DFT results

r2SCAN+D4 gives a free-standing 2D crystal of monoclinic Bi4InSbTe9 (Cm) (thickness 1 layer) (remark: doubtful: it includes the strain energy of another functional's geometry) an enthalpy of formation of -0.21 eV/atom.

LDA predicts that the tetragonal H4Li2Pd(101) surface (I4/mmm) (7.4 Å slab) has a VBM depth below vacuum of 5.58 eV.

r2SCAN+rVV10 predicts that a sheet of GeBi2Te4 (R-3m) (2 layers) has a VBM depth below vacuum of 5.02 eV.

HSE gives the (11-20) surface of CuPt-ordered In2AsSb (R3m) (4.5 Å film) an EA of 3.36 eV.

PET-OMat-S+D3(BJ) (machine-learned potential) predicts that InSbSTe2 (R3m) (remark: without LO-TO splitting) has an ω_max(Γ) of 214 cm⁻¹.

As measured, Mo (bcc, Im-3m) has a mean surface energy of 2.2 J/m². LDA predicts that the (110) surface of molybdenum (Mo) (15.5 Å slab) (remark: doubtful: it includes the strain energy of another functional's geometry) has a surface energy of 3.17 J/m2.

r²SCAN predicts that RbKBa6 (P-6m2) has a volume of 70.9 Å^3/atom.

r2SCAN+rVV10 predicts that the trigonal LaO6Y3(11-20) surface (P3m1) (7.4 Å slab) has a surface energy of 1.53 J/m2.

GGA-PBEsol predicts that a neutral missing Zr atom (site 1 of 3) in rhombohedral Al2C3Zr5 (R-3m) (30 atoms per supercell) has an average DOS within approximately ±0.4 eV of the Fermi level of 0.433 states/eV per atom.

revPBE gives a Cl substitutional on Se (next to 4 Mg and 2 Zn) in tetragonal ordered Mg0.5Zn0.5Se (P4/mmm) (substituted fraction x = 1/16) an average DOS within approximately ±0.4 eV of the Fermi level of 0.050 states/eV per atom.

GGA-PBEsol predicts that neutral interstitial F in cubic diamond (carbon) (54 atoms per supercell) has a maximum atomic displacement in the host lattice of 0.513 Å.

HSE06@PBE gives the orthorhombic Al2AsInP2(010) surface (Imm2) (12.0 Å slab) an EA of 4.20 eV.

When the (110) surface of ZnS (F-43m) is measured, the ionisation energy is 7.5 eV ((110) face, photoemission). GGA-PBE predicts that the zinc-blende ZnS(110) surface (11.6 Å slab) has a VBM depth below vacuum of 6.08 eV.

PET-OMat-S+D3(BJ) (machine-learned potential) predicts that a Cd substitutional on Zn (site 5 of 6) in trigonal S5SeZn6 (P3m1) (substituted fraction x = 1/18) has a ΔE_sub of 0.40 eV.

GGA-PBE predicts that GaSc2AlO6 (R3) has an effective mass of electrons of 0.61 m0.

Experiment gives undoped AgAlSe2 (I-42d) a band gap of 2.5 eV. RPBE gives Hg substituting for Al in chalcopyrite AgAlSe2 (I-42d) (1 in 8) a calculated maximum gap around the Fermi energy of 1.042 eV and a calculated gap between the highest occupied and lowest unoccupied levels of 0.000 eV.

GGA-PBE predicts that IrCo2 (P-3m1) has a B0 of 237 GPa.

HSE06@PBE predicts that monoclinic B2O6Sr2Zn (C2/m) has a calculated band gap of 5.55 eV.

GGA-PBE predicts that a Mg substitutional on Li (next to 6 Li, 3 P and 3 Sb) in trigonal LaLi3PSb (P3m1) (dopant: Mg, 8.33%) has a unit-cell parameter a of 4.424 Å, a unit cell dimension c of 7.220 Å, an average of the 12 shortest interatomic distances from the doping site of 2.930 Å and a relative change in volume per atom of -0.363 %.

GGA-PBE gives the orthorhombic AlCuPt(010) surface (Ima2) (13.1 Å slab) a vacuum work function of 4.68 eV.

r2SCAN+SOC gives a Ti substitutional on Nb in rhombohedral CNNb2 (R-3m) (dopant: Ti, 12.5%) an average DOS within approximately ±0.4 eV of the Fermi level of 0.296 states/eV per atom.

Experiment gives ZrAl3 (I4/mmm) a volume of 17.26 Å³/atom (diffraction). EAM (force field) predicts that D023 ZrAl3 (I4/mmm) has a volume of 18.5 Å^3/atom.

GGA-PBE gives rhombohedral NiPtSn2Zr2 (R3m) a directionally averaged hole effective mass (harmonic mean) of 0.586 m0, a Voigt–Reuss–Hill shear modulus of 66.56 GPa, an isotropic Young's modulus in the Voigt–Reuss–Hill (VRH) scheme of 170.2 GPa, a second-order elastic constant C11 of 214.7 GPa and a second-order elastic constant C12 of 85.80 GPa.

GGA-PBEsol predicts that InGaS2 (Pmn21) (remark: doubtful) has a lattice constant b of 4.445 Å and a shortest interatomic distance d_min of 2.309 Å.